| Formula | Symmetry | Case | Theory | Remark | Result | measured |
|---|---|---|---|---|---|---|
| As<sub>2</sub>Se<sub>3</sub> | - | 2D slab, +1.2% biaxial strain in its plane | rev-vdW-DF2 | - | calculated lowest direct band-gap energy E<sub>dir</sub> 0.822 eV | - |
| CsAuHgTe<sub>2</sub> | Cmme | - | GGA-PBEsol | - | calculated lowest direct band-gap energy E<sub>dir</sub> 0.993 eV | - |
| orthorhombic perovskite CdTiO<sub>3</sub> | Pnma | +1.6% uniaxial strain along [001] | GW (G0W0 from PBE) | - | calculated lowest direct band-gap energy E<sub>dir</sub> 3.539 eV; optical transition energy (median) 6.703 eV | unstrained CdTiO3 (Pnma): band gap 2.8 eV (powder, diffuse reflectance) |
| ordered In<sub>0.4</sub>Ga<sub>0.6</sub>P<sub>0.8</sub>As<sub>0.2</sub> | Cm | at 4 GPa | HSE | - | calculated lowest direct band-gap energy E<sub>dir</sub> 2.028 eV | - |
| 6H-ZnS | - | +1% biaxial strain in the (10-10) plane | HSE | - | calculated lowest direct band-gap energy E<sub>dir</sub> 3.214 eV; strain energy per atom 1.338 meV per atom; mean in-plane stress (negative in compression) 1.324 GPa | unstrained ZnS (6H, P63mc): band gap 3.84 eV |
| KCdCO<sub>3</sub>Cl | P-6m2 | - | PBE0 | - | calculated lowest direct band-gap energy E<sub>dir</sub> 3.773 eV | - |
| rhombohedral KNbO3 | R3m | +1% biaxial strain in the (10-10) plane | B3PW91 | - | calculated lowest direct band-gap energy E<sub>dir</sub> 4.566 eV | - |
| Bi2Sb4SeTe8 | Cm | +1.2% biaxial strain in the (001) plane | HSE06+D3 | - | calculated lowest direct band-gap energy E<sub>dir</sub> 0.552 eV; strain energy per atom 2.217 meV per atom; mean in-plane stress (negative in compression) 0.881 GPa | - |
| ordered In<sub>0.875</sub>Al<sub>0.125</sub>As | Amm2 | - | HSE12 | - | calculated lowest direct band-gap energy E<sub>dir</sub> 0.926 eV | - |
| ordered CuAl<sub>0.5</sub>Ga<sub>0.5</sub>O<sub>2</sub> | R-3m | - | GGA-PBEsol | - | calculated lowest direct band-gap energy E<sub>dir</sub> 2.120 eV | - |
| Xe | Fm-3m | - | N12-SX | - | calculated lowest direct band-gap energy E<sub>dir</sub> 7.239 eV | Xe (solid, Fm-3m): band gap 9.3 eV (55 K) |
| MgGeS2 | P4/mmm | - | LAK | doubtful: the gap is so narrow that the bands may be crossed or inverted | calculated lowest direct band-gap energy E<sub>dir</sub> 0.053 eV | - |
| ordered AgAl<sub>0.5</sub>Ga<sub>0.5</sub>STe | C2 | - | revTPSS | - | calculated lowest direct band-gap energy E<sub>dir</sub> 1.049 eV | - |
| Ca<sub>2</sub>NbN<sub>3</sub> | C2/c | -3% biaxial strain in the (010) plane, other dimensions held | HSE | - | calculated lowest direct band-gap energy E<sub>dir</sub> 3.403 eV | - |
| C<sub>12</sub>H<sub>12</sub>O<sub>4</sub> | C2/m | - | DD-r²SCANH | - | calculated lowest direct band-gap energy E<sub>dir</sub> 8.150 eV | - |
| Mg<sub>2</sub>SiSe<sub>4</sub> | Fd-3m | - | HSE | - | calculated lowest direct band-gap energy E<sub>dir</sub> 0.943 eV | - |
| Ba<sub>3</sub>In<sub>2</sub>O<sub>6</sub> | I4/mmm | - | AM05 | - | calculated lowest direct band-gap energy E<sub>dir</sub> 1.477 eV | - |
| SrAg<sub>2</sub>S<sub>2</sub> | I4<sub>1</sub>/amd | +1.5% uniaxial strain along [100] | mBEEF | - | calculated lowest direct band-gap energy E<sub>dir</sub> 2.713 eV | - |
| SrBi<sub>2</sub>S<sub>4</sub> | R-3m | - | HSE06+D3(BJ) | - | calculated lowest direct band-gap energy E<sub>dir</sub> 1.662 eV | - |
| NaClF | I4/mmm | -0.8% biaxial strain in the (110) plane | SCAN0 | - | calculated lowest direct band-gap energy E<sub>dir</sub> 4.845 eV | - |
| SrInAgSSe<sub>2</sub> | Cmcm | - | evGW@r²SCAN | - | calculated lowest direct band-gap energy E<sub>dir</sub> 1.389 eV | - |
| ZnN<sub>6</sub> | C2 | -1% biaxial strain in the (001) plane | optPBE-vdW | - | calculated lowest direct band-gap energy E<sub>dir</sub> 3.744 eV | - |
| IrAuS4 | P2/m | - | ωB97X | - | calculated lowest direct band-gap energy E<sub>dir</sub> 6.044 eV | - |
| ordered In<sub>0.75</sub>Ga<sub>0.25</sub>Se | R3m | +1% biaxial strain in the (0001) plane | r²SCAN+D3(BJ) | - | calculated lowest direct band-gap energy E<sub>dir</sub> 0.575 eV | - |